Calculated properties

Within GGA-PBE, NbAs2 in Pa-3, no. 205 is found to have an enthalpy of formation of 0.2 eV atom⁻¹.
CaNi4O8 in R-3m, no. 166 ((0001) plane strained biaxially by -1.2%) was studied in GGA-PBE, where its maximum atom-resolved spin moment equals 1.270 μB, its strain energy E_s equals 3.513 meV/atom and its mean in-plane stress (negative in compression) equals -3.395 GPa.
Experimentally, PbTiO3 (P4mm) has a density of 7.9 g/cm³ (single crystal) and a = 3.9 Å (tetragonal perovskite, ceramic, 300 K, powder XRD). tetragonal PbTiO3 in P4mm, no. 99 was studied in GGA-PBE, where its mass density equals 7.161 g/cm3, its average distance from each atom to its closest neighbor equals 1.991 Å, its a equals 3.844 Å, its unit-cell edge length c equals 4.757 Å and its shortest interatomic distance involving Pb equals 2.479 Å.
Within GGA-PBE, PdNi3 in C2/m (+2.4% uniaxial strain along [001]) is found to have an a of 8.099 Å, a unit-cell parameter b of 3.617 Å, a unit-cell edge length c of 7.480 Å, a mass density of 9.630 g/cm3, an average distance from each atom to its closest neighbor of 2.506 Å and a min. Pd–1NN distance of 2.548 Å.
Experiment gives AlN (F-43m) a highest zone-centre phonon of 646 cm⁻¹ (film, infrared spectroscopic ellipsometry). Within MEAM (force field), AlN in P63/mmc, no. 194 (uniaxial strain ∥ [11-20]: +0.75%) (remark: without LO-TO splitting) is found to have an ω_max(Γ) of 713 1/cm.
Within GFN1-xTB (tight binding), GaAlAs2 in Cm, no. 8 (uniaxial strain ∥ [100]: +0.8%) is found to have a V/N of 23 Å³/atom.
Fe5Ni2 in C2/m, no. 12 (biaxially strained by +2.4% in the (001) plane, cell otherwise fixed) was studied in GGA-PBE, where its net spin moment equals 2.1 Bohr magnetons per atom.
Within GGA-PBEsol, Nb4CN3 in P-3m1, no. 164 ((11-20) plane strained biaxially by -2.4%) is found to have a V/N of 10 Å³/atom.
Cd5ZnS6 in Cm, no. 8 was studied in GGA-PBE, where its V/N equals 25 Å³/atom.
Experimentally, Bi (R-3m) has a volume of 35.38 Å³/atom (diffraction). simple cubic Bi was studied in SevenNet-l3i5 (machine-learned potential), where its V/N equals 35 Å³/atom.
Within PBE+D3, Ge2SiN4 in I-42d (+1.5% uniaxial strain along [100]) is found to have a computed bandgap energy of 2.3 eV.
Within PET-OMAD-S (machine-learned potential), TaV4Si3 in I4/mcm, no. 140 is found to have an enthalpy of formation of -0.6 eV atom⁻¹.
Within PET-OMAD-S (machine-learned potential), BiNbTe4 in Imma (+1% biaxial strain in the (010) plane, other dimensions held) is found to have a strain energy E_s of 1.025 meV/atom and a mean in-plane stress (negative in compression) of 0.483 GPa.
NaBS2 in Pmc21, no. 26 was studied in LDA (remark: doubtful: the gap is so narrow that the bands may be crossed or inverted), where its computed bandgap energy equals 0.1 eV.
As measured, Fe3C (Pnma) has a saturation moment per atom of 1.2 μB (cementite, 291 K, average per Fe atom at 18 C). cohenite (Fe3C) was studied in r²SCAN, where its net spin moment equals 1.8 Bohr magnetons per atom.
Within PET-OMat-S (machine-learned potential), CdHgSTe in P2, no. 3 (remark: without LO-TO splitting) is found to have an ω_max(Γ) of 274 1/cm.
Within PBEsol+D3, In5GaSe5S in P3m1, no. 156 (uniaxial strain ∥ [1-100]: +1.5%) is found to have a strain energy E_s of 1.007 meV/atom and a uniaxial stress σ (positive in tension) of 0.908 GPa.
GaSc2InN4 in P4/mmm, no. 123 was studied in GGA-PBEsol, where its V/N equals 11 Å³/atom.
Within Tersoff (force field), 4H-Ge in P63/mmc (at 8 GPa) is found to have an enthalpy difference with respect to the cubic diamond structure of 0.000 meV/atom.
ZrTi4V2N7 in R3m, no. 160 was studied in GGA-PBE, where its V/N equals 10 Å³/atom.
Within HSE06@PBE, a two-dimensional crystal of H4MgCdO4 (biaxial strain ε_∥ = +4%) is found to have a computed direct gap E_g,dir of 4.354 eV.
HfTaN2 in P-6m2, no. 187 was studied in GGA-PBEsol, where its mass density equals 14.82 g/cm3, its average distance from each atom to its closest neighbor equals 2.205 Å, its a equals 3.016 Å, its unit-cell edge length c equals 5.509 Å and its mean bond length between the Ta site and its 6 nearest neighbours equals 2.190 Å.
Within PET-OMat-S+D3(BJ) (machine-learned potential), O1-NiO2 in P-3m1, no. 164 is found to have a V/N of 10 Å³/atom.
Within GGA-PBE, GaAlO3 in R3m, no. 160 is found to have an enthalpy of formation of -1.8 eV atom⁻¹.